We ran PBE on ordered Mg0.5Zn0.5O (space group P-4m2) and found that its lattice constant a is 3.284 Å, its lattice constant c is 4.550 Å, its density is 4.117 g/cm³, its mean distance to the nearest neighbour is 1.991 Å, its shortest distance from O to its first shell of neighbours is 1.985 Å and its longest distance from O to its first shell of neighbours is 2.011 Å.

We ran MACE-MPA-0 (machine-learned potential) on ordered Sn0.625Ge0.375 (space group P-43m) and found that its shear modulus (Hill average) is 13.56 GPa, its Young's modulus (Hill average) is 36.69 GPa, its elastic constant C11 is 53.90 GPa, its elastic constant C12 is 35.27 GPa, its elastic constant C44 is 17.45 GPa and its Poisson's ratio (Hill average) is 0.353.

We ran PBEsol on Hf2N (space group P42/mnm) and found that its volume is 15 Å³ per atom.

When BiFeO3 (space group C2/m) is calculated with PET-OMat-S (machine-learned potential) (remark: not the ground state), the volume is 13 Å³ per atom. As measured, BiFeO3 (R3c) has a volume of 12.40 Å³/atom (10 K, diffraction).

When ordered In0.5Al0.5As0.5Sb0.5 (space group Pm) is calculated with revPBE+D3(BJ) (remark: without LO-TO splitting), the top optical phonon is 348 cm⁻¹.

We ran PBE on LaScAl2O6 (space group I-42m) (at 1.5 GPa) and found that its volume is 10 Å³ per atom.

We ran RPBE on 4H-SiC (initial structure: P63mc) and found that its theoretical smallest direct gap is 3.398 eV. Experimentally, SiC (cubic, F-43m) has a smallest direct gap of 6.0 eV (300 K).

When Li4SrSe2Br2 (space group P4/mmm) (+1.5% axial strain in the [110] direction) is calculated with PET-OMAD-S (machine-learned potential), the energy relative to the unstrained cell is 0.633 meV/atom and the uniaxial stress, positive in tension is 0.538 GPa.

We ran PBEsol0 on Ag2ClI (space group P4mm) and found that its theoretical band gap is 2.7 eV.

We ran SCAN on GeSe (space group P63/mmc) (remark: doubtful: it includes the strain energy of another functional's geometry) and found that its energy relative to the rocksalt structure is 79.68 meV/atom.

When CoNi2Cu2 (space group R-3m) is calculated with PBEsol, the density of states within about 0.2 eV of the Fermi level is 0.968 states/eV per atom, the spin polarisation near the Fermi level is -63.59 % and the largest spin moment on one atom is 1.637 μB.

We ran WC on TiSiO4 (space group P2) (+3% shear strain between [100] and [001]) (remark: doubtful) and found that its hole mass (harmonic mean over directions) is 2.371 m_e.

We ran PBE0 on wurtzite AlSb (space group P63mc) (biaxial ε∥ = -1.5%, (0001) plane) and found that its theoretical band gap is 2.2 eV. Experiment gives unstrained AlSb (F-43m) a band gap of 1.63 eV (300 K, bulk).

We ran LDA on GeSn2N4 (space group P21/m) (shear strain of +1.8% between the [100] and [010] directions) and found that its mean electron mass is 0.13 electron masses.

We ran AM05 on CoPt2Si6 (space group I4/mmm) and found that its density of states within about 0.2 eV of the Fermi level is 0.162 states/eV per atom.

We ran AM05 on CoCuGeSi (space group Pmc21) (+1.2% axial strain in the [010] direction) and found that its density of states within about 0.2 eV of the Fermi level is 0.320 states/eV per atom, its energy relative to the unstrained cell is 0.708 meV/atom and its uniaxial stress, positive in tension is 1.577 GPa.

We ran r2SCAN+D4 on trigonal Te (biaxial ε∥ = +2%, (0001) plane) and found that its energy relative to the unstrained cell is 1.603 meV/atom and its mean in-plane stress, positive in tension is 0.382 GPa.

When YHg (space group Pm-3m) is calculated with PBE, the bulk modulus is 66 GPa.

When K3MoBr6 (space group Fm-3m) is calculated with PBE, the net moment is 0.3 μB per atom.

We ran MACE-MPA-0 (machine-learned potential) on Ba2SnPbO6 (space group P4/mmm) and found that its volume is 16 Å³ per atom.

When BaSrCoNiO5 (space group Pmmm) (at 4 GPa) is calculated with PBE+U (remark: doubtful: the run may have ended in a false, metastable or unconverged electronic or spin state), the density of states within about 0.2 eV of the Fermi level is 0.435 states/eV per atom, the spin polarisation near the Fermi level is -83.88 % and the largest spin moment on one atom is 3.151 μB.

We ran PBE on SnPb5Si2 (space group Cm) and found that its density is 6.972 g/cm³, its mean distance to the nearest neighbour is 2.644 Å, its lattice constant a is 9.086 Å, its lattice constant b is 9.401 Å, its lattice constant c is 8.110 Å and its β of the conventional cell is 123.6 °.

When ordered Al2S1.5Se1.5 (space group P2/m) is calculated with TASK, the theoretical band gap is 1.7 eV.

When BaAg2Pb (space group R-3m) (-2% axial strain in the [0001] direction) is calculated with PBE, the volume is 31 Å³ per atom.

We ran PBEsol on VP2O7 (space group P21/c) (remark: doubtful) and found that its density of states within about 0.4 eV of the Fermi level is 0.301 states/eV per atom and its spin polarisation near the Fermi level is 99.58 %.

We ran Tersoff (force field) on zincblende GaAs (space group F-43m) (-2% axial strain in the [001] direction) and found that its volume is 22 Å³ per atom. Measurements on unstrained GaAs (F-43m) find a volume of 22.59 Å³/atom (diffraction).

We ran SevenNet-l3i5 (machine-learned potential) on Zn7S3Se2Te2 (space group Imm2) and found that its bulk modulus is 57 GPa.

We ran rev-vdW-DF2 on PbSiCSn (space group Pmm2) (-2% axial strain in the [010] direction) and found that its lattice constant a is 3.127 Å, its lattice constant b is 3.344 Å, its lattice constant c is 8.547 Å, its density is 6.800 g/cm³, its mean distance to the nearest neighbour is 2.213 Å and its shortest distance from Si to its first shell of neighbours is 1.833 Å.

When a 2D sheet of GeTe (biaxial in-plane strain ε = +3%) is calculated with HSE06@PBE, the electron affinity is 3.3 eV.

We ran PBE on NaInGeS4 (space group P63) (at 8 GPa) and found that its lattice constant a is 6.122 Å, its lattice constant c is 10.34 Å, its density is 3.350 g/cm³, its mean distance to the nearest neighbour is 2.329 Å, its shortest distance from S to its first shell of neighbours is 2.125 Å and its longest distance from S to its first shell of neighbours is 2.407 Å.

We ran PBEsol on ScTiO3 (space group Pm-3m) (at 4 GPa) and found that its density of states within about 0.2 eV of the Fermi level is 0.497 states/eV per atom.

We ran PBE+D3(BJ) on ScCl3 (space group R-3) (biaxial ε∥ = +3%, (0001) plane) and found that its hole mass (harmonic mean over directions) is 1.405 m_e, its energy relative to the unstrained cell is 7.971 meV/atom and its mean in-plane stress, positive in tension is 1.580 GPa.